Crystal; Space group; System; Functional; Remark; Result; experiment
Ca2La2MgO12Ti3; P1, no. 1; neutral Ti-site vacancy (V_Ti), Ti-rich; r²SCAN; -; formation energy 13.71 eV; -
hexagonal CrSi2; -; -; DD-RSH-CAM; -; theoretical band gap 1.34 eV; band gap 0.35 eV
A-site-ordered perovskite CaCu3O12V4; -; -; r²SCAN; -; formation energy -2.20 eV/atom; -
C40 NbSi2; P6422, no. 181; -; r²SCAN; -; net magnetic moment 0.00 μB/atom; -
Y5Ge3C; P63/mcm; (10-12) surface; r²SCAN+rVV10; -; surface energy 1.25 J/m2; -
HfN2Zr2; P-3m1, no. 164; -; r²SCAN+rVV10; -; volume 14.2 Å³/atom; -
alpha′-Ga2S3; Cc, no. 9; -; r²SCAN; -; formation energy -0.81 eV/atom; formation enthalpy -516.3 kJ/mol (298 K)
MoTcTi; Cmcm, no. 63; -; RPA on RPBE's orbitals, for r²SCAN+rVV10's lowest face; -; surface energy by the RPA 3.09 J/m²; -
PdTi2V (1 0 2) surface; P4/mmm, no. 123; -; r²SCAN; -; surface energy 2.06 J/m2; -
Ag3InO8P2 (0 0 1) surface; C2/m, no. 12; -; r²SCAN; -; surface energy 0.57 J/m2; -
Ge7Mn2Th3; Cmmm, no. 65; -; r²SCAN; -; "largest atomic moment 2.59 μB; magnetisation 0.00 T; size of the spin polarisation at Fermi level 0.00 %; lead of parallel spins over the best other order -68 meV per magnetic atom"; -
S32Ti15V; R-3m, no. 166; -; r²SCANh; the magnetic order is undecided; net magnetic moment 0.02 μB/atom; -
BMoTa (1 1 2) surface; P4/mbm, no. 127; -; r²SCAN; -; surface energy 3.34 J/m2; -
SSc4Se5 (1 0 0) surface; C2/m, no. 12; -; r²SCAN+rVV10; -; work function 5.28 eV; -
Na2PtTe2; Cmc21, no. 36; -; r²SCAN+rVV10; -; bulk modulus 31 GPa; -
Fe4HfP2; P42/mnm, no. 136; -; r²SCAN; -; "elongation of the equilibrium shape 1; flatness of the equilibrium shape 1.04; mean surface energy of the equilibrium shape 1.78 J/m²; formation energy of a 5 nm particle -0.390 eV per atom; sphericity of the equilibrium shape 0.94; share of the equilibrium shape on {001} 2.7 %"; -
Ba3O9SrTa2; P63/m, no. 176; -; r²SCAN; -; bulk modulus 92 GPa; -
anti-rutile NTi2; -; -; r²SCAN+rVV10; -; volume 12.2 Å³/atom; volume 12.37 Å³/atom (diffraction)
Ag8F28Sc4VZn3; P-1, no. 2; -; r²SCANh; -; theoretical band gap 0.36 eV; -
RbGe3As3; Pnma; -; HSE; -; "theoretical least direct gap 1.34 eV; theoretical band gap with spin-orbit coupling 1.22 eV"; -
Cu4Se4Ti; I-42m, no. 121; -; HSE; -; "theoretical least direct gap 2.47 eV; theoretical band gap with spin-orbit coupling 2.04 eV"; Cu4Se4Ti (cubic, sulvanite-related 2x2x2 superstructure, F-43c): smallest direct gap 1.31 eV (powder, diffuse reflectance), band gap 1.15 eV (film, spectroscopic ellipsometry)
pyrite-type O2Ru (2 2 1) surface; -; -; r²SCAN; -; surface energy 1.71 J/m2; -
CaGe2Ni2Y (0001) surface; P-3m1, no. 164; -; PET-MAD, on structures that it relaxed and DFT didn't; on the Ca side of (0001), nearest to Ca and Ni; "barrier to splitting adsorbed NH3 by a learned potential, which relaxed the structures 0.60 eV; transition-state energy for splitting NH3 by a learned potential, which relaxed the structures -0.05 eV; energy of NH3's fragments side by side by a learned potential, which relaxed the structures -1.65 eV"; -
CaFeO7P2; P-1, no. 2; -; r²SCAN+U; -; "largest atomic moment 3.50 μB; magnetisation 0.00 T; lead of parallel spins over the best other order -2 meV per magnetic atom"; -